Simulation summary

DFT (LDA) run on Hf2MnSe3S3 (space group Cm) (remark: doubtful: the gap is so narrow that the bands may be crossed or inverted) finished: theoretical VBM–CBM gap = 0.06 eV
HSE12 run on SrPb2Te3 (space group P-3m1, no. 164), in the SrSn2Te3 lattice finished: theoretical VBM–CBM gap = 1.83 eV
DFT-HSE06 run on K5PdAgO2 (space group P4/mmm, no. 123) finished: theoretical VBM–CBM gap = 1.00 eV
DFT-HSE06 run on Fe3Co3Ni2 (space group Fmmm, no. 69) finished: theoretical VBM–CBM gap = 0.00 eV
DFT-HSE06 run on AgIn3Sb3 (space group I4mm, no. 107) finished: theoretical VBM–CBM gap = 0.00 eV
DFT-HSE06 run on CaPt2AlGa (space group P4/nmm) finished: theoretical VBM–CBM gap = 0.00 eV
vdW-DF-cx run on NaLiMgZrSe4 (space group P2/m), -1.5% uniaxial strain along [100], other dimensions held finished: theoretical VBM–CBM gap = 0.50 eV
DFT-r2SCAN run on In2Ga2Sb3As (space group R3m, no. 160) finished: theoretical VBM–CBM gap = 0.00 eV
PBEsol+DMFT run on CoAg7 (space group Fm-3m) (remark: not the ground state) finished: theoretical VBM–CBM gap = 0.00 eV
DFT-PBEsol run on MnGa2SbO8 (space group Cmmm, no. 65), at 20 gigapascals finished: theoretical VBM–CBM gap = 0.00 eV
DFT-HSE06 run on WTiSi3C5 (space group P3m1) finished: theoretical VBM–CBM gap = 0.00 eV
vdW-DF2 run on TiWCo6 (space group Fm-3m, no. 225) finished: theoretical VBM–CBM gap = 0.00 eV
DFT-PBEsol run on Ga6AlBN4As4 (space group P1), -1.5% biaxial strain in the (001) plane finished: theoretical VBM–CBM gap = 0.00 eV
DFT-PBEsol run on Ga3AlN2As2 (space group Pm, no. 6), -2% (001) biaxial strain finished: theoretical VBM–CBM gap = 0.00 eV
MN15 run on Ga3SiCP2N (space group Pm) finished: theoretical VBM–CBM gap = 2.85 eV
DFT-r2SCAN run on Au2InGaTe4 (space group I-42m), on the lattice of Ag2InGaTe4 finished: theoretical VBM–CBM gap = 0.00 eV
DFT-HSE06 run on Ir2Rh4Al3Sn3 (space group Pmmm, no. 47) finished: theoretical VBM–CBM gap = 0.00 eV
PBEsol+DMFT run on Zr3CrSe6 (space group R-3, no. 148) finished: theoretical VBM–CBM gap = 0.00 eV
HSE12 run on Na2LiMoO3F3 (space group R3) finished: theoretical VBM–CBM gap = 6.09 eV
mBEEF run on MnCoB2 (space group Pmc21, no. 26) finished: theoretical VBM–CBM gap = 0.00 eV
r²SCANh run on AlGaO3 (space group C2/c, no. 15) finished: theoretical VBM–CBM gap = 4.69 eV [lab value: AlGaO3 (alloy, R-3c): band gap 6.45 eV (film, XPS energy-loss onset)]
N12-SX run on CsRbZnFeH6 (space group P3m1) finished: theoretical VBM–CBM gap = 3.91 eV
DFT-HSE06 run on tungsten disulfide (WS2), 2D sheet finished: theoretical VBM–CBM gap = 2.25 eV
DFT-HSE06 run on NaB6C (space group Amm2), +3% biaxial strain in the (001) plane finished: theoretical VBM–CBM gap = 2.29 eV